Computed values

r2SCAN meta-GGA predicts that ZnGeF4 (P21/c) has a density ρ of 4.11 g/cc, a decomposition energy ΔE_d (compound minus competing phases) of 31 meV atom⁻¹ and a cohesive energy of 3.86 eV per atom. r2SCAN meta-GGA predicts that AcFe2Ge2 (actinium iron germanide) (I4/mmm) has a decomposition energy ΔE_d (compound minus competing phases) of 74 meV atom⁻¹ and a DOS(E_F) of 0.53 per eV per atom. HSE06 hybrid DFT predicts that BiSbS3 (R3m) has a computed band gap of 1.04 eV. r2SCAN+rVV10 gives Sc2Te3 (scandium telluride) (P-31m) a mean atomic volume of 29.9 A^3/atom. Experiment gives Sc2Te3 (Fddd) a volume of 29.41 Å³/atom (298 K, diffraction). r2SCAN+rVV10 predicts that LaHfSbO6 (C2) has a ΔH_f of -3.00 eV per atom. r2SCAN+rVV10 predicts that Zn3Sb2P4 (P2) has a ΔH_f of -0.18 eV per atom. r2SCAN+rVV10 predicts that MgAuInS2 (magnesium gold indium sulfide) (P3) has a total magnetic moment per atom of 0.00 Bohr magnetons per atom. r2SCAN meta-GGA gives Ca4C3 (P-1) a mean atomic volume of 21.7 A^3/atom. r2SCAN+rVV10 gives marcasite-type OsP2 (Pnnm) a density ρ of 9.50 g/cc, a decomposition energy ΔE_d (compound minus competing phases) of -130 meV atom⁻¹ and a cohesive energy of 5.84 eV per atom. Experimentally, it has a density of 9.47 g/cm³ (orthorhombic). r2SCAN meta-GGA gives LiCo2Al (I4/mmm) a total magnetic moment per atom of 0.63 Bohr magnetons per atom. r2SCAN meta-GGA gives Zr3Co intermetallic (Cmcm) a shear modulus G of 40 GPa and a tensile modulus of 105 GPa. r2SCAN meta-GGA gives the (201) surface of ErCrCoSi2 (P4/nmm) a specific surface energy of 1.86 J m-2. HSE06 hybrid DFT predicts that Os2AcNa3Si2O12 (Pn-3) has a total magnetic moment per atom of 0.00 Bohr magnetons per atom. r2SCAN meta-GGA gives a (12-32) slab of Ta2Mn3Co intermetallic (R-3m) a work function of 4.00 eV. r2SCAN meta-GGA predicts that a (101) slab of Pt2In3Al2 intermetallic (Immm) has a work function of 4.04 eV. r2SCAN+U predicts that Co3MnO4 (cobalt manganese oxide) (Pmn21) has a total magnetic moment per atom of 0.50 Bohr magnetons per atom. r2SCAN+rVV10 gives Ta7BiP (tantalum bismuth phosphide) (C2/m) a ΔH_f of -0.27 eV per atom. r2SCAN+U gives Mn2CoZn2LiO8 (P43212) (remark: the magnetic order is undecided) a total magnetic moment per atom of 0.00 Bohr magnetons per atom. r2SCAN meta-GGA gives YFeO3 (yttrium iron oxide) (R3c) a ΔH_f of -2.76 eV per atom. r2SCAN meta-GGA predicts that a (10-1) slab of KTiTe2 (potassium titanium telluride) (P2/c) has a specific surface energy of 0.18 J m-2. r2SCAN+U predicts that SrMn3O4 (Cc) has a shear modulus G of 20 GPa and a tensile modulus of 55 GPa. r2SCAN meta-GGA predicts that BaSrIn2Se5 (barium strontium indium selenide) (P21/c) has a computed band gap of 1.78 eV. r2SCAN-L gives Hf3Pd4Ge (hafnium palladium germanide) (Im-3m) a total magnetic moment per atom of 0.00 Bohr magnetons per atom. r2SCAN meta-GGA gives Ca3YAlSb4 (Pnma) (no spin) a ΔH_f of -1.06 eV per atom. HSE06 hybrid DFT gives 1T-Sc2CCl2 (P-3m1) a computed direct gap E_g^dir of 2.01 eV. r2SCAN meta-GGA predicts that GdY3RuI5 (P42/nnm) has a bulk modulus B_0 of 22 GPa. r2SCAN meta-GGA gives Ca3LaAlAs4 (calcium lanthanum aluminum arsenide) (Pcca) a ΔH_f of -1.37 eV per atom. r2SCAN meta-GGA predicts that CuHfF2 (copper hafnium fluoride) (P2/c) (remark: the magnetic order is undecided) has a total magnetic moment per atom of 0.00 Bohr magnetons per atom. HSE06 hybrid DFT predicts that Rb2AuSn intermetallic (I-4c2) has a computed band gap of 1.15 eV. r2SCAN meta-GGA gives Sr2RhO5 (strontium rhodium oxide) (Pna21) a bulk modulus B_0 of 91 GPa. r2SCAN+rVV10 predicts that PtAu2O5 (platinum gold oxide) (P-1) has a total magnetic moment per atom of 0.00 Bohr magnetons per atom. r2SCAN+U gives K3Cu2O5 (Cmmm) a ΔH_f of -1.02 eV per atom.